monoclinic MoO₅Se (Cm) by r2SCAN+U -> calculated bandgap energy 1.8 eV
hexagonal F₃La (P6₃/mmc) by HSE06 -> formation enthalpy -4.3 eV/atom [measured: F3La (P-3c1): formation enthalpy = -1699.5 kJ/mol (298 K)]
rhombohedral Bi₂I₆Sn₃ (R3̄m) by r2SCAN+rVV10 -> atomic volume 40 Å³ per atom
fergusonite NbO₄Tb by r²SCAN -> atomic volume 12 Å³ per atom [measured: volume = 12.99 Å³/atom (296 K, diffraction)]